DFT results

Calculations on ordered ZnTe$_{0.5}$Se$_{0.5}$ [Cm, No. 8] (+2.4% biaxial strain in the (001) plane, other dimensions held) with MACE-MPA-0 (machine-learned potential) yield an energy relative to the unstrained structure of 5.255 meV per atom and a half-trace of the in-plane stress tensor (compression negative) of 1.095 GPa. With r²SCAN, we obtain for BiPb$_2$Sr [P4/mmm, No. 123] (+0.8% biaxial strain in the (110) plane) (remark: without LO-TO splitting) an ω$_{max}$(Γ) of 123 cm⁻¹. Calculations on PbAg$_2$BeO$_4$ [I$\bar{4}$, No. 82] with MACE-MPA-0 (machine-learned potential) yield a volume of 14.1 Å3/atom. Calculations on cubic ZrN with HSE06 yield a volume of 11.9 Å3/atom. Measurements on it find a volume of 11.99 Å³/atom (diffraction). With HSE06, we obtain for Zn$_5$Mg$_2$S$_7$ [R3m, No. 160] (on the lattice of Mg2Cd5S7) a wavenumber of the lowest-lying optical phonon at the Brillouin zone centre (negative if imaginary) of 34.29 cm⁻¹. With PBEsol, we obtain for Al$_2$AgTi [P4/mmm, No. 123] a bulk modulus of 118 GPa. Calculations on B3N2P [Imm2] with GFN1-xTB (tight binding) (remark: without LO-TO splitting) yield an ω$_{max}$(Γ) of 982 cm⁻¹. With rev-vdW-DF2, we obtain for tetragonal Pt$_2$Si an average DOS within approximately ±0.2 eV of the Fermi level of 0.256 states/eV per atom and an avg. Fermi velocity v$_F$ of 10.29 10⁵ m/s.